Hg3BeS4 [Amm2] | SOGGA11 | E_form -0.27 eV/atom
tetragonal Zr4Co3NiSi4 [#121], (001) plane strained biaxially by +0.5% | DFT-PBEsol | a 5.786 Å | lattice parameter c 11.46 Å | calculated density 6.168 g cm⁻³ | mean distance to the closest neighbouring atom 2.489 Å | minimum first-shell distance around Co 2.483 Å | distance from Co to its farthest first-shell neighbor 2.500 Å
tetragonal CsAuBr2I [#139] | DFT-HSE06 | calculated VBM–CBM gap 1.38 eV
tetragonal Ba2FeTaO6 [#123] | mBEEF (remark: not the ground state) | E_form -2.84 eV/atom
tetragonal Sn4HgSeTe4 [#107], +4.5% [110]/[001] shear strain | DFT-r2SCAN | mean density of states in a window of roughly ±0.2 eV centred on EF 0.256 states/eV per atom | strain-induced change in total energy -2.617 meV atom⁻¹ | tangential stress 0.148 GPa
Co3AlCu3 [Imm2] | EAM (force field) (remark: without LO-TO splitting) | highest Γ-point phonon frequency 287 cm^-1
double perovskite Cs2NaSmCl6 | DFT-r2SCAN | E_form -2.31 eV/atom
GdAgIn [P-62m] | rMS-RPBEl | net magnetization 2.43 Bohr magnetons per atom
trigonal ordered Ti0.8Zr0.2Se2 [#164] | rev-vdW-DF2 | cell volume per atom 22.1 Å^3/atom
monoclinic La4MoSbSe2 [#10] | DFT (LDA) (remark: doubtful: it includes the strain energy of another functional's geometry) | E_form -0.91 eV/atom
tetragonal SrAuZn2Ga [#107] | PBEsol+D3(BJ) | E_form -0.43 eV/atom
tetragonal C3H9In [#86], at 4.5 GPa | r2SCAN+D3(BJ) (remark: without LO-TO splitting) | highest Γ-point phonon frequency 3232 cm^-1
matlockite-type BaFI [P4/nmm] | r2SCAN+D4 | calculated VBM–CBM gap 4.34 eV
orthorhombic MnSn4 [#69] | DFT-r2SCAN | cell volume per atom 25.3 Å^3/atom
hexagonal La2Pt8NiPd [#191] | DFT-r2SCAN | E_form -0.79 eV/atom
monoclinic Ru7Ni3 [#12] | DFT-PBEsol (remark: without LO-TO splitting) | highest Γ-point phonon frequency 240 cm^-1
tetragonal Pt6AgAu [#123], (001) plane strained biaxially by -1.5% | r2SCAN-L (remark: doubtful) | strain-induced change in total energy 4.802 meV atom⁻¹
Pd4In3Sn2Sb [P3m1], on the lattice of Au4In3Sn2Sb | MS0 | mean density of states in a window of roughly ±0.2 eV centred on EF 0.385 states/eV per atom
tetragonal FeNiAg2 [#99], with the lattice vectors of FeNiCu2 | DFT-r2SCAN | net magnetization 0.80 Bohr magnetons per atom
monoclinic ordered Mg0.5Zn0.5S0.5Se0.5 [#10], at 3 GPa | DFT-PBEsol | cell volume per atom 17.3 Å^3/atom
trigonal TaNbInSi [#164] | MACE-MPA-0 (machine-learned potential) | lowest zone-center optical phonon frequency (negative if imaginary) 61.31 cm^-1
C26H8Br2F14N2O4 [P-1], at 2 GPa | rVV10 (remark: doubtful) | reciprocal of the direction-averaged inverse hole effective mass 4.807 m_0
monoclinic C6H4BCl3N2Se [#12] | rVV10 | cell volume per atom 14.0 Å^3/atom; vs measured: volume 14.43 Å³/atom (296 K, diffraction)
tetragonal Zr3GeO8 [#121], +0.8% uniaxial deformation along [001] | DFT-HSE06 | calculated VBM–CBM gap 5.79 eV
tetragonal CrPt4RhP [#123] | DFT-PBEsol | net magnetization 0.36 Bohr magnetons per atom
trigonal SrBi2O6 [#162] | DFT-r2SCAN (remark: doubtful: two programs disagree under PBEsol) | imaginary refractive index (589 nm) 0.069
rhombohedral ordered ReS0.5Se0.5Te [#160] | DFT (LDA) (remark: doubtful: it relaxed to a cell whose proportions differ from the given one's by over 8%) | mean density of states in a window of roughly ±0.2 eV centred on EF 0.729 states/eV per atom | highest spin magnetic moment among all atomic sites 0.000 μ_B
rhombohedral CdZrO3 [#148] | DFT-HSE06 | cell volume per atom 13.3 Å^3/atom
rhombohedral TcCuF6 [#148], (0001) plane strained biaxially by -0.75% | DFT-PBEsol | strain-induced change in total energy 0.415 meV atom⁻¹ | mean in-plane normal stress in the tension-positive convention -0.302 GPa
monoclinic Ti3Pd2Ni2P4 [#6], with the lattice vectors of Zr3Pd2Ni2P4 | DFT-r2SCAN | mean density of states in a window of roughly ±0.4 eV centred on EF 0.463 states/eV per atom
trigonal CoNi3Au3In3 [#156] | DFT-r2SCAN | calculated VBM–CBM gap 0.00 eV
monoclinic HfZr2VN4 [#8], -1.5% uniaxial deformation along [100] | DFT-PBEsol | distance from N to its farthest first-shell neighbor 2.294 Å | average strain perpendicular to the loading direction 0.415 %